compound	symmetry	system	expt.	functional	remark	result
zircon-type dysprosium arsenate	-	-	-	PBE	-	formation energy -2.38 eV atom⁻¹
SrCuAs	P63/mmc	-	-	r²SCAN+rVV10	-	net magnetization 0.00 μB/atom
LiLa$_{2}$NiO$_{5}$	Cmcm	-	-	r²SCAN	the magnetic order is undecided	net magnetization 0.11 μB/atom
Y$_{2}$C$_{6}$Te$_{3}$	P-3m1	-	-	r²SCAN+rVV10	-	net magnetization 0.00 μB/atom
BaInO$_{2}$F	P4/mmm	-	-	r²SCAN	-	density ρ 6.56 g/cm^3; ΔE vs. competing phases 120 meV per atom; atomization energy per atom 4.85 eV atom⁻¹
BaTe$_{2}$ (barium ditelluride)	I4/mcm	-	-	r²SCAN	-	density ρ 5.49 g/cm^3; ΔE vs. competing phases -16 meV per atom; atomization energy per atom 3.62 eV atom⁻¹
HoTl	Pm-3m	-	-	PBE	-	density ρ 11.32 g/cm^3; ΔE vs. competing phases -17 meV per atom; DOS(E$_{F}$) 0.83 per eV per atom
MnMo$_{2}$O$_{7}$	P6$_{3}$/m	-	-	r²SCAN+U	-	density ρ 3.04 g/cm^3; ΔE vs. competing phases 29 meV per atom
Y$_{4}$Mg$_{2}$Se$_{3}$S$_{5}$	R3m	-	-	HSE06	-	calculated energy gap 2.48 eV
TaV$_{6}$Ir	Pm-3	-	-	r²SCAN	-	K$_{0}$ 220 GPa
V$_{2}$OCl$_{6}$	C2/m	-	-	r²SCAN+U+rVV10	-	formation energy -1.45 eV atom⁻¹
LaIrGe	P4/nmm	-	-	PBE	-	formation energy -0.79 eV atom⁻¹
VGa$_{3}$	C2/m	NM calculation	-	r²SCAN	-	density ρ 7.29 g/cm^3; atomization energy per atom 3.42 eV atom⁻¹; DOS(E$_{F}$) 0.547 per eV per atom
GdScBe$_{2}$Si$_{2}$	P-6m2	-	-	PBEsol, fully quasi-harmonic	-	mean linear thermal expansion coefficient at 300 K (full QHA, PBEsol) 9.3 10⁻⁶/K
Sr2SnO4	P42/ncm	-	Sr2SnO4 (Cmce): optical gap = 4.6 eV (roughly, at an unstated temperature, by optical absorption)	DD-r²SCANH with spin-orbit coupling	-	calculated energy gap 5.95 eV
LiPdCl$_{3}$	R3c	-	-	r²SCAN+rVV10	-	net magnetization 0.00 μB/atom
CsAu$_{3}$Se$_{2}$	P-3m1	-	-	HSEsol	-	calculated energy gap 2.52 eV
Rb$_{3}$Mn$_{3}$O$_{2}$F$_{8}$	Amm2	-	-	r²SCAN+U	the magnetic order is undecided	net magnetization 0.25 μB/atom
Na$_{7}$LiCaAs	P4/nmm	-	-	PBE	-	V/N 32.3 Å^3/atom
MnFe$_{2}$P	Fm-3m	-	-	PBE	-	max. atomic moment 2.50 μB; saturation magnetic polarisation J$_{s}$ 1.09 T; magnitude of the spin polarization at the Fermi level 100 %; E(lowest non-FM order) − E(FM) 24 meV per magnetic atom
LiNiCoF5	C2/c	-	-	r²SCAN+U	-	formation energy -2.46 eV atom⁻¹
LaCo$_{9}$Si$_{4}$	I4/mcm	-	-	r²SCAN	-	V/N 12.4 Å^3/atom
AgZrIO$_{6}$	P312	-	-	DD-r²SCANH with spin-orbit coupling	-	bandgap difference (lowest direct − fundamental, DD-r2SCANH) 0.19 eV
LiAlSeBr2	C2221	gap: HSE06, wavelength: 589, thickness: 500	-	r²SCAN with independent particles and HSE06's gap	-	ion-clamped dielectric constant within the independent-particle approximation (IPA) 3.47
NaTlCl$_{4}$	P2$_{1}$/c	-	-	r²SCAN	-	net magnetization 0.00 μB/atom
VOCl (vanadium(III) oxychloride)	Pmmn	-	-	r²SCAN+U	-	K$_{0}$ 32 GPa
Na$_{3}$Al(BO$_{3}$)$_{2}$	P-3m1	start: r²SCAN	-	G0W0@r²SCAN	-	minimum over k of E$_{c}$(k) − E$_{v}$(k) in r2SCAN-based G0W0 6.24 eV; energy of the minimum direct gap above E$_{g}$ in r²SCAN-based G₀W₀ 0.00 eV
CsCl-type CsF	Pm-3m	-	CsF (Fm-3m): density = 4.64 g/cm³ (single crystal), cohesive energy = 711 kJ/mol (heats of formation)	r²SCAN	-	density ρ 5.25 g/cm^3; atomization energy per atom 3.56 eV atom⁻¹
CsZnBrCl3	P1	-	-	r²SCAN	-	V/N 35.3 Å^3/atom
ThCl$_{2}$F$_{2}$	P2/c	-	-	r²SCAN+rVV10	-	formation energy -3.51 eV atom⁻¹
V$_{5}$SnC$_{3}$	Pmn2$_{1}$	-	-	PBE	-	K$_{0}$ 195 GPa
NaAlS$_{2}$	R-3m	-	-	r²SCAN	-	density ρ 2.65 g/cm^3; ΔE vs. competing phases 41 meV per atom; atomization energy per atom 4.02 eV atom⁻¹